| crystal | space group | system | functional | remark | result | experiment |
|---|---|---|---|---|---|---|
| rocksalt KF | - | - | BLYP | - | theoretical minimum direct energy gap 5.89 eV | band gap = 10.8 eV |
| orthorhombic CoP | - | - | vdW-DF3-opt2 | - | C33 328 GPa; C44 117 GPa; C66 121 GPa | - |
| rocksalt EuS | Fm-3m | - | r2SCANh | - | E_form -2.5 eV/atom | formation enthalpy = -443.5 kJ/mol |
| tetragonal CsPb2Br5 | I4/mcm | - | optB88-vdW | - | theoretical minimum direct energy gap 3.18 eV | - |
| NiTa2O6 | P42/mnm | - | r2SCAN+U | - | unit-cell parameter a 4.730 angstrom; cell parameter along the c axis 9.114 angstrom | a = 4.722, c = 9.15 Å (tri-rutile, powder, diffraction) |
| stibnite (Sb2S3) | - | - | r2SCAN+D3 | the highest polar mode's | ω_TO(Γ) 346 cm-1 | - |
| ZrCl4 | P2/c | - | vdW-DF3-opt2 | - | cell volume per atom 27 Å³/atom | volume = 27.82 Å³/atom (diffraction) |
| Tl4Nb2S11 | P-1 | - | r2SCAN+D4 | - | unit-cell parameter a 7.864 angstrom; unit-cell parameter b 8.923 angstrom; cell parameter along the c axis 13.354 angstrom; interaxial angle alpha 72.50 °; angle β between lattice vectors a and c 88.55 °; γ 85.72 ° | - |
| antifluorite PbMg2 | - | - | BLYP | - | cell volume per atom 29 Å³/atom | volume = 26.38 Å³/atom (293 K, diffraction) |
| In2Na2GeSe6 | Cc | - | HSE06+D3 | - | theoretical minimum direct energy gap 2.34 eV | band gap = 2.47 eV (powder, UV-vis-NIR diffuse reflectance) |
| H3PO4 | P21/c | - | revPBE | it relaxed far from the starting structure | cell volume per atom 14 Å³/atom | volume = 8.67 Å³/atom (295 K, diffraction) |
| orthoferrite FeTbO3 | - | - | r2SCAN0 | - | E_form -3.0 eV/atom | formation enthalpy = -1372 kJ/mol (298.15 K, solid-state electrochemical cells and DSC) |
| Sr3Cu2Sc2O5S2 | I4/mmm | - | DFT-PBEsol | - | cell volume per atom 15 Å³/atom | volume = 15.42 Å³/atom (diffraction) |
| cubic diamond (C) | - | on the r2SCAN structure | TASK | - | theoretical minimum direct energy gap 5.76 eV | smallest direct gap = 7.3 eV (diamond) |
| LiBH4 | Pnma | - | r2SCAN+rVV10 | - | cell volume per atom 8 Å³/atom | - |
| jamesonite FePb4Sb6S14 | - | - | r2SCAN0 | - | C33 50.5 GPa; C44 20.8 GPa; C66 10.5 GPa | - |